[r²SCAN+rVV10] Fe2MnGa (Fm-3m): E_form = -0.07 eV atom⁻¹
[CAM-B3LYP] Ba2YGaTe5 (Cmc21), cell and ions relaxed in r2SCAN+rVV10: calculated Eg (direct) = 3.42 eV [measured: band gap 1.08 eV (powder, diffuse reflectance)]
[r2SCAN] pyrite-type RuS2 (Pa-3): cell length a = 5.631 Å [measured: a = 5.6 Å (pyrite, 298 K, X-ray diffraction)]
[vdW-DF-cx] C15 GdPt2: μ_spin(Gd) = 6.93 Bohr magnetons
[BLYP] monoclinic CePO4: average volume per atom = 13.4 Å3/atom [measured: volume 12.37 Å³/atom (diffraction)]
[r²SCAN+rVV10] YB4 (P4/mbm): average volume per atom = 10.1 Å3/atom [measured: volume 10.16 Å³/atom (diffraction)]
[optB86b-vdW] monoclinic LaPO4: cell length a = 6.504 Å, cell length b = 7.086 Å, c-axis lattice parameter = 8.292 Å, angle β between lattice vectors a and c = 126.52 deg [measured: a = 6.839, b = 7.075, c = 6.508 Å (monazite, P21/n setting, powder XRD, on the paper's own axes)]
[PBEsol] Ni3Sn4 (C2/m): elastic constant C33 = 189 GPa, elastic constant C44 = 69.2 GPa, elastic constant C66 = 51.7 GPa
[OFR2] zinc-blende CdTe (F-43m): Γ-point TO mode frequency = 140 cm^-1 [measured: zone-centre TO phonon 140 cm⁻¹ (zincblende, 300 K, FIR reflectivity and Raman)]
[r²SCANh] rock-salt BaSe: elastic constant C33 = 88.9 GPa, elastic constant C44 = 16.7 GPa, elastic constant C66 = 16.7 GPa
[revPBE+D3] rock-salt LiF: bulk modulus K = 72 GPa [measured: bulk modulus 66.7 GPa (length change)]
[HSE06] hcp Gd: cell length a = 3.674 Å, c-axis lattice parameter = 5.945 Å [measured: a = 3.64, c = 5.78 Å (293 K)]
[r²SCAN+rVV10] olivine LiMnPO4: calculated Eg (direct) = 3.62 eV
[r²SCAN0] ThOTe (P4/nmm), at the r2SCAN geometry (remark: it relaxed far from the starting structure): calculated Eg (direct) = 2.35 eV [measured: optical gap 1.45 eV (at an unstated temperature, by optical absorption, on a single crystal)]
[PBE] ZrCl4 (P2/c): cell length a = 7.011 Å, cell length b = 8.353 Å, c-axis lattice parameter = 6.349 Å, angle β between lattice vectors a and c = 105.69 deg [measured: a = 6.361, b = 7.407, c = 6.256 Å (X-ray diffraction, on the paper's own axes)]
[RPBE] ZrS3 (P21/m): E_form = -1.16 eV atom⁻¹ [measured: formation enthalpy -619.8 kJ/mol (powder, assessed value from Chemical Thermodynamics of Zirconium)]